DFT results

W2Se3Te (Imm2), -2.4% biaxial strain in the (010) plane by PBE+D3(BJ) => unit cell dimension a 3.253 Å, unit-cell parameter b 26.59 Å, lattice parameter c 5.622 Å, D$_{calc}$ 10.00 g/cm^3, nearest-neighbor distance averaged over all atoms 2.555 Å, minimum first-shell coordination distance d$_{min}$ of Se 2.522 Å
Co$_3$PtSi$_4$ (No. 146) by PBEsol => unit cell dimension a 6.349 Å, lattice parameter c 7.881 Å, D$_{calc}$ 8.769 g/cm^3, nearest-neighbor distance averaged over all atoms 2.342 Å
CaFeSiO4 (Pnma) by PBE+U => unit cell dimension a 11.30 Å, unit-cell parameter b 6.472 Å, lattice parameter c 4.924 Å
BaSrTi2O6 (Pm), +1.5% uniaxial strain along [010] by PBEsol (remark: doubtful: the cells may differ in a second way, such as a distortion that only some of them made, so their differences needn't come from the stated change) => unit cell dimension a 3.948 Å, lattice parameter c 3.923 Å, nearest-neighbor distance averaged over all atoms 2.089 Å, minimum first-shell coordination distance d$_{min}$ of Ti 1.882 Å, longest Ti bond length in the first coordination shell 2.067 Å, average transverse strain -0.509 %
chalcopyrite copper gallium diselenide, +1.6% isotropic strain within the (001) plane by PBEsol => unit cell dimension a 5.679 Å, lattice parameter c 10.90 Å, D$_{calc}$ 5.503 g/cm^3, nearest-neighbor distance averaged over all atoms 2.414 Å, minimum first-shell coordination distance d$_{min}$ of Se 2.401 Å, longest Se bond length in the first coordination shell 2.452 Å; vs measured: unstrained CuGaSe2 (chalcopyrite, I-42d): a = 5.613, c = 11.022 Å (powder XRD), density 5.56 g/cm³
Fe4CoPt2Ni (Cm), -1.5% biaxial strain in the (001) plane by PBEsol => unit cell dimension a 7.974 Å, unit-cell parameter b 3.639 Å, lattice parameter c 7.417 Å, D$_{calc}$ 12.63 g/cm^3, nearest-neighbor distance averaged over all atoms 2.485 Å, minimum first-shell coordination distance d$_{min}$ of Co 2.427 Å
S$_4$SnTi (No. 156) by PBE+D3(BJ) => unit cell dimension a 3.530 Å, lattice parameter c 11.45 Å, D$_{calc}$ 3.962 g/cm^3, nearest-neighbor distance averaged over all atoms 2.496 Å, minimum first-shell coordination distance d$_{min}$ of Ti 2.447 Å, longest Ti bond length in the first coordination shell 2.452 Å
CoNiSn2 (Pmm2), +2.4% uniaxial strain along [100] by PBE => unit cell dimension a 3.503 Å, unit-cell parameter b 3.623 Å, lattice parameter c 5.290 Å, D$_{calc}$ 8.781 g/cm^3, nearest-neighbor distance averaged over all atoms 2.553 Å, minimum first-shell coordination distance d$_{min}$ of Co 2.555 Å
AlAsIn$_2$Sb$_2$ (No. 22) by PBEsol => unit cell dimension a 3.080 Å, unit-cell parameter b 7.846 Å, lattice parameter c 23.82 Å, D$_{calc}$ 6.634 g/cm^3, nearest-neighbor distance averaged over all atoms 2.809 Å, minimum first-shell coordination distance d$_{min}$ of Al 2.798 Å
Co$_2$FeSi (No. 225) by PBE => unit cell dimension a 5.620 Å, D$_{calc}$ 7.551 g/cm^3, nearest-neighbor distance averaged over all atoms 2.434 Å; vs measured: a = 5.64 Å (L2_1 Heusler, powder X-ray diffraction)
Fe$_6$NiPt (No. 123), -1% isotropic strain within the (001) plane by PBEsol => unit cell dimension a 3.858 Å, lattice parameter c 6.330 Å, D$_{calc}$ 10.38 g/cm^3, nearest-neighbor distance averaged over all atoms 2.469 Å, minimum first-shell coordination distance d$_{min}$ of Fe 2.442 Å, longest Fe bond length in the first coordination shell 3.165 Å
MoN$_3$TaW (No. 146), +0.75% isotropic strain within the (0001) plane by PBE => unit cell dimension a 5.068 Å, lattice parameter c 8.574 Å, D$_{calc}$ 13.13 g/cm^3, nearest-neighbor distance averaged over all atoms 2.203 Å, minimum first-shell coordination distance d$_{min}$ of N 2.199 Å, longest N bond length in the first coordination shell 2.222 Å
PtS$_7$SeSn$_3$ (No. 160), +1% axial strain in the [0001] direction by PBEsol => unit cell dimension a 7.371 Å, lattice parameter c 17.71 Å, D$_{calc}$ 5.110 g/cm^3, nearest-neighbor distance averaged over all atoms 2.476 Å, minimum first-shell coordination distance d$_{min}$ of Pt 2.387 Å, longest Pt bond length in the first coordination shell 2.391 Å
Cl$_8$Cs$_4$HgZn (No. 6) by r2SCAN => unit cell dimension a 7.108 Å, unit-cell parameter b 7.404 Å, lattice parameter c 9.997 Å, D$_{calc}$ 3.647 g/cm^3, nearest-neighbor distance averaged over all atoms 2.696 Å, β (conventional cell) 110.7 deg
In$_2$Pt$_8$Te (No. 123), -3% isotropic strain within the (001) plane by PBEsol => unit cell dimension a 3.891 Å, lattice parameter c 12.01 Å, D$_{calc}$ 17.51 g/cm^3, nearest-neighbor distance averaged over all atoms 2.730 Å, minimum first-shell coordination distance d$_{min}$ of Pt 2.704 Å, longest Pt bond length in the first coordination shell 2.850 Å
RuCoNiGe6 (C2) by PBEsol => unit cell dimension a 6.974 Å, unit-cell parameter b 12.14 Å, lattice parameter c 4.005 Å, D$_{calc}$ 7.829 g/cm^3, nearest-neighbor distance averaged over all atoms 2.437 Å
N$_3$Nb$_2$Ta (No. 71) by PBE => unit cell dimension a 3.127 Å, unit-cell parameter b 4.417 Å, lattice parameter c 9.395 Å, D$_{calc}$ 10.46 g/cm^3, nearest-neighbor distance averaged over all atoms 2.188 Å
Li$_4$N$_4$NbSc (No. 10) by PBEsol => unit cell dimension a 5.387 Å, unit-cell parameter b 3.169 Å, lattice parameter c 5.496 Å, D$_{calc}$ 3.924 g/cm^3, nearest-neighbor distance averaged over all atoms 2.027 Å, β (conventional cell) 90.25 deg
Cd3Sn5O8 (P4mm) by PBE+D3(BJ) => unit cell dimension a 4.042 Å, lattice parameter c 17.23 Å, D$_{calc}$ 6.247 g/cm^3, nearest-neighbor distance averaged over all atoms 2.240 Å
B$_2$C$_3$Cr$_2$Dy$_3$ (No. 139) by PBE => unit cell dimension a 3.565 Å, lattice parameter c 21.69 Å
As$_2$CaCo$_2$ (No. 139) by r2SCAN => unit cell dimension a 4.009 Å, lattice parameter c 10.10 Å, D$_{calc}$ 6.296 g/cm^3, nearest-neighbor distance averaged over all atoms 2.478 Å; vs measured: c = 10.273 Å (ThCr2Si2-type collapsed tetragonal, x-ray diffraction)
TaW2Mo3C6 (P3m1), -0.75% biaxial strain in the (0001) plane by r2SCAN => unit cell dimension a 2.912 Å, lattice parameter c 17.09 Å, D$_{calc}$ 12.02 g/cm^3, nearest-neighbor distance averaged over all atoms 2.188 Å, minimum first-shell coordination distance d$_{min}$ of Ta 2.259 Å, longest Ta bond length in the first coordination shell 2.260 Å
Bi$_2$GaTl (No. 123) by PBE => unit cell dimension a 4.835 Å, lattice parameter c 5.071 Å, D$_{calc}$ 9.693 g/cm^3, nearest-neighbor distance averaged over all atoms 3.419 Å, minimum first-shell coordination distance d$_{min}$ of Tl 3.419 Å, longest Tl bond length in the first coordination shell 3.503 Å
MoTe$_4$Ti (No. 187), +3% isotropic strain within the (0001) plane by rev-vdW-DF2 => unit cell dimension a 3.746 Å, lattice parameter c 13.55 Å, D$_{calc}$ 6.596 g/cm^3, nearest-neighbor distance averaged over all atoms 2.786 Å, minimum first-shell coordination distance d$_{min}$ of Mo 2.779 Å, longest Mo bond length in the first coordination shell 2.779 Å